First-principles data

| compound | space group | system | method | remark | result | measured |
|---|---|---|---|---|---|---|
| 4H-Ge | P63/mmc | - | DFT (PBEsol) | - | lowest zone-center optical phonon frequency (negative if imaginary) 46.83 1/cm | - |
| D022 Ni3V | I4/mmm | - | PBEsol+SOC | - | density of states N(E) averaged over approximately E_F ± 0.2 eV 0.674 states/eV per atom | - |
| intermetallic Ru2CuAl3 | P4/mmm | - | DFT (PBEsol) | - | lowest zone-center optical phonon frequency (negative if imaginary) 118.3 1/cm | - |
| barium magnesium cadmium oxide Ba3Mg2CdO6 | C2 | - | rSCAN | - | electron band mass 0.46 m_0 | - |
| sodium aluminum gallium sulfide Na2AlGaS4 | I-42m | same cell size and shape as Na2AlGaSe4 | HSE06 hybrid DFT | - | theoretical direct band gap 3.498 eV | - |
| Mg2K2PAs | P4mm | - | r2SCAN meta-GGA | - | cell volume per atom 26 Å³ per atom | - |
| InScSSe | R3m | - | HSE06 hybrid DFT | - | theoretical band gap 0.5 eV | - |
| Cd2RbBO3BrCl | R3 | - | r²SCAN+D3(BJ) | - | electron band mass 0.50 m_0 | - |
| barium zirconium palladium oxide Ba2ZrPdO6 | Fm-3m | - | r²SCAN+D3(BJ) | - | cell volume per atom 14 Å³ per atom | - |
| TiSnSiGeO7 | P1 | - | r2SCAN meta-GGA | without LO-TO splitting | highest optical phonon frequency at Γ 940 1/cm | - |
| silver indium gallium selenide Ag2InGaSe4 | I-42m | - | DFT (PBEsol) | - | lowest zone-center optical phonon frequency (negative if imaginary) 32.06 1/cm | - |
| intermetallic Cd3Y6Al2In | Immm | - | vdW-DF2 | - | density of states N(E) averaged over approximately E_F ± 0.4 eV 0.715 states/eV per atom | - |
| intermetallic Au2Ga | P63/mmc | - | DFT-LDA | without LO-TO splitting | highest optical phonon frequency at Γ 183 1/cm | - |
| Bi4Sb2S3 | P-3m1 | - | r²SCAN+D3(BJ) | without LO-TO splitting | highest optical phonon frequency at Γ 225 1/cm | - |
| vacancy-ordered double perovskite Cs2ZrBr6 | Fm-3m | - | rev-vdW-DF2 | - | theoretical direct band gap 2.673 eV | Cs2ZrBr6 (Fm-3m): optical gap 3.76 eV (nanostructure, UV-visible absorption onset) |
| YInW2O8 | P-3m1 | - | GW (G₀W₀@r²SCAN) | - | theoretical band gap 6.9 eV | - |
| hexagonal Ge2Bi2Te5 | - | - | HSE06 hybrid DFT | - | theoretical direct band gap 1.075 eV | - |
| CuAlO2 | R-3m | - | CAM-B3LYP | - | theoretical band gap 5.8 eV | - |
| YZrIr2Al | F222 | - | DFT (PBEsol) | - | density of states N(E) averaged over approximately E_F ± 0.4 eV 0.697 states/eV per atom | - |
| lithium iron hafnium oxide LiFeHf2O6 | R3 | - | HSE06 hybrid DFT | - | calculated density 7.524 g/cm3; avg. NN distance r_NN 2.021 Å; a-axis lattice constant 5.314 Å | - |
| Ga3InGe4O14 | R-3m | - | HSE06 hybrid DFT | - | theoretical band gap 2.8 eV | - |
| vanadium chromium boride VCr3B2 | Fmm2 | - | r2SCAN meta-GGA | without LO-TO splitting | highest optical phonon frequency at Γ 686 1/cm | - |
| Cd2Li2BrCl5 | P1 | - | HSE06 hybrid DFT | - | theoretical direct band gap 4.191 eV | - |
| bismuth iron oxide Bi3FeO | Pm-3m | same cell size and shape as Bi3GaO | DFT (PBEsol) | - | magnetic moment 0.6 Bohr magnetons per atom | - |
| RuPd2NiGe2 | P-4m2 | - | r²SCAN+rVV10 | - | cell volume per atom 14 Å³ per atom | - |
| wurtzite BeO | - | -1.5% axial strain in the [0001] direction | PET-OMAD-S (machine-learned potential) | - | lattice thermal conductivity at room temperature, averaged over x, y and z 342.6 W/(m·K); phonon thermal conductivity κ_ph in the plane normal to c at room temperature 340.2 W/(m·K); c-axis phonon thermal conductivity κ_ph at room temperature 347.3 W/(m·K); average lattice thermal conductivity of the isotopically pure crystal at room temperature 349.1 W/(m·K) | unstrained BeO (P63mc): thermal conductivity 270 W/(m K) (substrate ceramic); unstrained BeO (alpha, P63mc): thermal conductivity 2.72 W/(cm K) (300 K); unstrained BeO (bromellite, P63mc): thermal conductivity 370 W/(m K) (in the basal plane) |
| intermetallic PtCu2In | P4/mmm | - | DFT-LDA | - | cell volume per atom 14 Å³ per atom | - |
| In5As2Sb3 | Imm2 | - | HISS | - | cell volume per atom 32 Å³ per atom | - |
| Al2In3AsSb4 | R3m | (0001) biaxial strain, ε = -0.5% | BEEF-vdW | - | E_strain 0.472 meV per atom; average in-plane stress (tensile positive) -0.456 GPa | - |
| indium gallium aluminum phosphide In3Ga2AlP6 | C222 | - | HSE06 hybrid DFT | - | theoretical direct band gap 2.017 eV | - |
| intermetallic NbGa | Cmmm | - | MS-B86bl | - | density of states N(E) averaged over approximately E_F ± 0.2 eV 0.424 states/eV per atom; mean Fermi speed 5.519 10⁵ m/s; ħω_p (directional average) 5.627 eV; orientation-averaged ρλ product 10.58 10⁻¹⁶ Ω m² | - |
| intermetallic MgScNi | I4mm | - | DFT (PBEsol) | - | density of states N(E) averaged over approximately E_F ± 0.2 eV 0.594 states/eV per atom; mean Fermi speed 4.416 10⁵ m/s; Voigt–Reuss–Hill shear modulus 35.80 GPa; Young's modulus (Voigt–Reuss–Hill average) 91.06 GPa; stiffness matrix element C11 120.8 GPa; stiffness matrix element C12 42.39 GPa | - |